Simulation summary

Crystal	Symmetry	System	measured	Method	Result
Ta2CoIr3	I41md	-	-	r2SCAN meta-GGA	B_0 290 GPa
Ti₃TaO₂	Cmcm, #63	-	-	r2SCAN meta-GGA	largest local moment 0.70 Bohr magnetons; μ_0M 0.00 T; magnitude of the spin polarization at the Fermi level 0.00 %; E(lowest non-FM order) − E(FM) -28 meV per magnetic atom
Lu₂O₂(O₂)	C2/m, #12	-	-	HSE06 hybrid DFT	computed E_g^dir 5.96 eV
CsZr4O3N3	P21/m	-	-	r2SCAN meta-GGA	rigidity modulus 33 GPa; tensile modulus 88 GPa
Y₃Au₃Sb₄	I-43d, #220	-	volume = 23.66 Å³/atom (diffraction)	r2SCAN meta-GGA	V/N 24.3 Å³/atom
Fe3GaB4	Pmmm	(001) surface	-	r2SCAN meta-GGA	WF 4.54 eV
CeThO₄	P-3m1, #164	-	-	r²SCAN+rVV10	mass density 8.69 g/cm^3; cohesive energy of the solid 7.63 eV atom⁻¹
Ac₄GaN₅	Cmc2₁, #36	-	-	r²SCAN+rVV10	mass density 9.11 g/cm^3; E_hull (compound itself excluded from the hull) 63 meV/atom; cohesive energy of the solid 5.45 eV atom⁻¹
Mg₂RhAgSb₂	P-42m, #111	-	-	r²SCAN+rVV10	rigidity modulus 29 GPa; tensile modulus 77 GPa
SrCa2MoO6	P-1	-	-	HSE06 hybrid DFT	computed E_g^dir 3.92 eV
In₂AsP	I-42d, #122	-	-	r²SCAN+rVV10	mass density 5.21 g/cm^3; E_hull (compound itself excluded from the hull) 2 meV/atom; cohesive energy of the solid 3.33 eV atom⁻¹
Sr₂Al₇Ge	P4/mmm, #123	-	-	r2SCAN meta-GGA	mass density 3.29 g/cm^3; E_hull (compound itself excluded from the hull) 40 meV/atom; cohesive energy of the solid 3.54 eV atom⁻¹; density of states at the Fermi energy 0.27 per eV per atom
InNb₃O₆	P-62m, #189	-	-	r2SCAN meta-GGA	mass density 5.16 g/cm^3; E_hull (compound itself excluded from the hull) 191 meV/atom; cohesive energy of the solid 6.20 eV atom⁻¹
pyrite-type rhodium diselenide	Pa-3, #205	-	-	r²SCAN+D3	magnetization M 0.00 μB per atom
NbMoTe₃I	C2/m, #12	(100) face	-	r²SCAN+rVV10	WF 4.85 eV
Sr₂PtZn	P6₃/mmc, #194	-	-	r²SCAN+rVV10	computed bandgap 0.00 eV
Cs3TlNi2Te3S	P21	-	-	r2SCAN meta-GGA	mass density 5.62 g/cm^3; E_hull (compound itself excluded from the hull) 101 meV/atom; cohesive energy of the solid 3.03 eV atom⁻¹
Tm₃Sc₂Ru₂	C2/c, #15	-	-	r2SCAN meta-GGA	mass density 8.24 g/cm^3; E_hull (compound itself excluded from the hull) 35 meV/atom; density of states at the Fermi energy 0.69 per eV per atom
Si₂SeS₃	P2₁/c, #14	-	-	the study of doping limits (r²SCAN+rVV10, against HSE06's band edges)	n-type doping limit below the conduction band minimum -0.04 eV
φ-AgIn2	I4/mcm	-	-	r2SCAN meta-GGA	mass density 8.33 g/cm^3; E_hull (compound itself excluded from the hull) 19 meV/atom; cohesive energy of the solid 2.60 eV atom⁻¹; density of states at the Fermi energy 0.38 per eV per atom
K₉Sc₆Sb₇Se₂₄	C2/m, #12	-	-	r²SCAN+rVV10	magnetization M 0.00 μB per atom
Pt₃Pb₂	Pnma, #62	-	-	r2SCAN meta-GGA	mass density 16.48 g/cm^3; E_hull (compound itself excluded from the hull) 101 meV/atom; cohesive energy of the solid 4.68 eV atom⁻¹; density of states at the Fermi energy 0.35 per eV per atom
tantalum oxytriiodide	P2₁/m, #11	(10-1) face	-	r²SCAN+rVV10	ionization potential 5.71 eV
SrZn₁₁	I4₁/amd, #141	(100) face	-	r2SCAN meta-GGA	E_surf 1.08 J m-2
Re₃C₂	P6₃/mmc, #194	-	-	r2SCAN meta-GGA	mass density 17.76 g/cm^3; E_hull (compound itself excluded from the hull) 78 meV/atom; cohesive energy of the solid 7.57 eV atom⁻¹; density of states at the Fermi energy 0.26 per eV per atom
SrAg2SiS4	I-42m	-	-	r²SCAN+rVV10	V/N 21.5 Å³/atom
Ti2TaW2C5	R-3m	-	-	r2SCAN meta-GGA	mass density 11.30 g/cm^3; E_hull (compound itself excluded from the hull) 99 meV/atom; cohesive energy of the solid 7.68 eV atom⁻¹; density of states at the Fermi energy 0.37 per eV per atom
SrCr₃O₄	Pm-3n, #223	-	-	r2SCAN meta-GGA	weighted surface energy γ̄ (Wulff shape) 1.26 J m-2; surface area fraction of the dominant form on the equilibrium crystal shape 73 %; Wulff shape flatness 1; elongation of the equilibrium crystal habit 1; sphericity (Wulff construction) 0.96; nanoparticle formation energy (size 5 nm) -2.077 eV atom⁻¹
Tl₃In₅S₈	Cc, #9	-	-	HSE06 hybrid DFT	computed E_g^dir 2.09 eV; computed band gap with SOC 2.01 eV
Bi2O2(SO3)	P1	-	-	r2SCAN meta-GGA	rigidity modulus 32 GPa; tensile modulus 79 GPa
lanthanum dibromide	P-3m1, #164	(0001) face	-	r²SCAN+D4	WF 3.85 eV
Li₂NbF₆	P-31m, #162	-	-	r2SCAN meta-GGA	formation energy per atom -3.26 eV atom⁻¹